Calculated properties

Compound & Space group & System & Method & Remark & Result & experiment \\
\hline
F4 Li1 Sc1 & R-3m & - & PW91 & doubtful & mean electron mass 8.62 m_e & - \\
Ge1 S1 Se1 & P3m1 & - & DFT (LDA) & - & elastic constant C33 33.48 GPa; elastic constant C44 11.65 GPa & - \\
Pt1 S4 Zr1 & P2/m & - & DFT-PBE & - & calculated smallest direct gap 0.831 eV & - \\
digallium triselenide & P6$_1$22 & external pressure of 1.5 GPa & DFT-PBEsol & - & hole mass (harmonic mean over directions) 0.525 m_e & - \\
MnBiTe3 & C2/m & +4.5% shear strain between [001] and [010] & DFT (LDA) & doubtful & density of states within about 0.2 eV of the Fermi level 0.251 states/eV per atom & - \\
Al2 La1 O6 Ti1 & Imm2 & - & MACE-MPA-0 (machine-learned potential) & without LO-TO splitting & top optical phonon 758 cm-1 & - \\
NbTa2 & P-3m1 & - & DFT-PBE & - & volume 18.2 Å³/atom & - \\
Ge1 O4 Sn1 & I4$_1$/a & - & DFT-PBEsol & doubtful & static permittivity 20.8 & - \\
Bi1 Ca1 I1 & Fmmm & - & PET-OMat-S (machine-learned potential) & - & volume 34.9 Å³/atom & - \\
Ge1 Mo1 Si3 Ti3 & Pm & - & r2SCAN+rVV10 & - & density of states within about 0.2 eV of the Fermi level 0.495 states/eV per atom & - \\
germanium difluoride & P2$_1$2$_1$2$_1$ & - & DFT-PBEsol & - & energy of formation -2.07 eV/atom & formation enthalpy -157.35 kcal/mol (298 K) \\
delta-tungsten mononitride & - & - & PW91 & - & volume 10.3 Å³/atom & volume 10.23 Å³/atom (diffraction) \\
Bi1 Ca6 N2 Si1 & Fm-3m & - & DFT (LDA) & - & lowest optical phonon at the zone centre (negative if imaginary) 57.63 cm⁻¹ & - \\
vanadium mononitride & P6$_3$mc & with the lattice vectors of MoN & DFT-PBEsol & - & density of states within about 0.4 eV of the Fermi level 0.547 states/eV per atom & - \\
As1 In4 N3 & P-43m & - & DFT (LDA) & - & lowest optical phonon at the zone centre (negative if imaginary) 83.47 cm⁻¹ & - \\
Hf1 N2 Ti1 & P-6m2 & with the lattice vectors of HfZrN$_2$ & MS2 & - & density of states within about 0.2 eV of the Fermi level 0.312 states/eV per atom & - \\
Sr2ZrNbO6 & P4/mmm & at 4.5 GPa & DFT-PBE & - & lattice constant a 4.081 Å; lattice constant c 8.168 Å; density 5.559 g/cm³; mean distance to the nearest neighbour 2.195 Å; shortest distance from Sr to its first shell of neighbours 2.872 Å; longest distance from Sr to its first shell of neighbours 2.901 Å & - \\
Co2NiCu & Imm2 & +3.6% shear strain between [100] and [010] & vdW-DF-cx & - & net moment 0.94 μB/atom & - \\
Cu1 Li1 S2 & Pnnm & biaxially strained by -1.5% in the (010) plane & DFT-PBEsol & - & lattice constant a 5.756 Å; lattice constant b 6.617 Å; lattice constant c 3.308 Å; density 3.548 g/cm³; mean distance to the nearest neighbour 2.302 Å; shortest distance from S to its first shell of neighbours 2.216 Å & - \\
Bi2 Se1 Te2 & - & 2D form, -2% in-plane biaxial strain & DFT-PBEsol & - & ionization energy 5.20 eV & - \\
Ge1 Ir1 Ni1 Si1 & Pmc2$_1$ & - & MACE-MPA-0 (machine-learned potential) & without LO-TO splitting & top optical phonon 373 cm-1 & - \\
Pb2ZrTiO6 & Pmm2 & at 15 GPa & DFT (r2SCAN) & - & volume 12.5 Å³/atom & - \\
Al3 Ga1 O6 & Cm & +1.5% equibiaxial strain in (001), other strain components zero & DFT-PBEsol & - & mean distance to the nearest neighbour 1.813 Å; shortest distance from O to its first shell of neighbours 1.771 Å; longest distance from O to its first shell of neighbours 2.086 Å & - \\
Al1 Ta1 Ti2 W4 & P4/mmm & - & DFT (r2SCAN) & - & density 13.41 g/cm³; mean distance to the nearest neighbour 2.746 Å; lattice constant a 4.546 Å; lattice constant c 6.225 Å; mean distance from the Ti site to its 8 nearest neighbours 2.755 Å & - \\